DFT results

## intermetallic SrCu$_{2}$Ga [R$\bar{3}$m]
PBEsol results
average volume per atom: 20 A^3/atom
measured: volume 20.96 Å³/atom (diffraction)

## NiAs-type BiNi [P63/mmc]
PET-OMat-S (machine-learned potential) results
average volume per atom: 20 A^3/atom

## Ti$_{2}$Ni$_{2}$PtSi (titanium nickel platinum silicide) [P2$_{1}$/m]
PBE results
average volume per atom: 14 A^3/atom

## BiSb$_{3}$STe$_{2}$Se$_{3}$ [Cm]
PBE+D3(BJ) results
average volume per atom: 28 A^3/atom